Simulation summary

Task: estimate the GGA-PBE result for HoSc2FeB4 (C2/m).
Answer: formation energy from the elements -0.23 eV atom⁻¹

Q: What does rVV10 give for HfSiCSn (P3m1)?
A: The formation energy from the elements is 0.39 eV atom⁻¹.

Q: What does GGA-PBEsol give for GaAgSeTe (P3m1)?
A: The formation energy from the elements is -0.23 eV atom⁻¹.

Q: What does PET-OMat-S (machine-learned potential) give for HfSi2CGe2 (Imm2)?
A: The formation energy from the elements is 0.13 eV atom⁻¹.

Q: What does GGA-PBEsol give for Cu2BiS3 (P21/c)?
A: The formation energy from the elements is -0.23 eV atom⁻¹.

Task: estimate the SevenNet-l3i5 (machine-learned potential) result for GeCO4 (Cc).
Answer: formation energy from the elements -1.23 eV atom⁻¹

Q: What does GGA-PBEsol give for AlTlPAs (Pmm2)?
A: The formation energy from the elements is -0.15 eV atom⁻¹.

Task: estimate the GGA-PBE result for ordered AlAs0.25Sb0.75 (P-4m2).
Answer: formation energy from the elements -0.22 eV atom⁻¹

Q: What does GGA-PBEsol give for Fe3PtNi (P4mm)?
A: The formation energy from the elements is -0.04 eV atom⁻¹.

Task: estimate the PBE+SOC result for ordered Ge0.25Si0.75 (C2) (remark: doubtful: it includes the strain energy of another functional's geometry).
Answer: formation energy from the elements 0.17 eV atom⁻¹

Q: What does WC give for TaC (F-43m)?
A: The formation energy from the elements is -0.08 eV atom⁻¹.
As measured, TaC (Fm-3m) has a formation enthalpy of -144.1 kJ/mol, or -0.7467 eV/atom (compiled thermochemical value).

Task: estimate the optB86b-vdW result for SnTiSr2O6 (Pmm2).
Answer: formation energy from the elements -2.93 eV atom⁻¹

Q: What does LDA give for cubic perovskite TiBaO3 (remark: doubtful: it includes the strain energy of another functional's geometry)?
A: The formation energy from the elements is -3.51 eV atom⁻¹.
In the lab, TiBaO3 (P4mm) shows a formation enthalpy of -1660 kJ/mol, or -3.441 eV/atom (298 K, Barin's thermochemical tables).

Task: estimate the r²SCAN result for CsCl-type CdCa (remark: doubtful: it includes the strain energy of another functional's geometry).
Answer: formation energy from the elements -0.37 eV atom⁻¹

Q: What does LDA give for CdTe5 (Pmna) (remark: doubtful: it includes the strain energy of another functional's geometry)?
A: The formation energy from the elements is 0.08 eV atom⁻¹.

Q: What does PBE+D3(BJ) give for MoTiSe2Te2 (Pm)?
A: The formation energy from the elements is -0.56 eV atom⁻¹.

Q: What does GGA-PBE give for AgAlTe2 (P-421m)?
A: The formation energy from the elements is -0.17 eV atom⁻¹.

Q: What does r²SCAN give for wurtzite Si0.5Ge0.5?
A: The formation energy from the elements is 0.04 eV atom⁻¹.

Q: What does GGA-PBEsol give for BiSb (Fm-3m)?
A: The formation energy from the elements is 0.03 eV atom⁻¹.

Q: What does GGA-PBEsol give for VSi3 (Pm-3n)?
A: The formation energy from the elements is -0.06 eV atom⁻¹.

Q: What does PET-MAD-S 1.6 (machine-learned potential) give for Mo2Zr2C3Si (P63mc)?
A: The formation energy from the elements is -0.53 eV atom⁻¹.

Task: estimate the GGA-PBE result for ordered Hf0.5Zr0.5 (R-3m).
Answer: formation energy from the elements 0.06 eV atom⁻¹

Q: What does GGA-PBE give for Co9SmMg2 (P63/mmc)?
A: The formation energy from the elements is -0.05 eV atom⁻¹.

Task: estimate the WC result for ZrSn2PtSe8 (C2/m) (remark: doubtful: it includes the strain energy of another functional's geometry).
Answer: formation energy from the elements -0.55 eV atom⁻¹

Q: What does LDA give for InGaAlSb3 (Cm) (started as Cm (form 2))?
A: The formation energy from the elements is -0.15 eV atom⁻¹.

Task: estimate the r²SCAN result for NbC (P63mc).
Answer: formation energy from the elements -0.16 eV atom⁻¹
Experiment gives NbC (Fm-3m) a formation enthalpy of -134.9 kJ/mol (298 K).

Task: estimate the GGA-PBEsol result for PtMg (P213).
Answer: formation energy from the elements -0.67 eV atom⁻¹
As measured, PtMg (P213) has a formation enthalpy of -157 kJ/mol (give or take 0.022, at 298 K, by solution calorimetry).

Task: estimate the r²SCAN result for GaInZnTe4 (C2).
Answer: formation energy from the elements -0.48 eV atom⁻¹

Q: What does MACE-MPA-0 (machine-learned potential) give for Zr2HfGeO8 (I-4)?
A: The formation energy from the elements is -3.15 eV atom⁻¹.

Task: estimate the rev-vdW-DF2 result for Ge2Bi2Te5 (R3m).
Answer: formation energy from the elements -0.15 eV atom⁻¹
When Ge2Bi2Te5 (P-3m1) is measured, the formation enthalpy is -210 kJ/mol (powder, 298 K, EMF of concentration cells).

Q: What does PBE+D3(BJ) give for SnZrSe2Te2 (P2/m)?
A: The formation energy from the elements is -0.63 eV atom⁻¹.

Q: What does MACE-MPA-0 (machine-learned potential) give for NiCo4Ge (P-6m2)?
A: The formation energy from the elements is 0.03 eV atom⁻¹.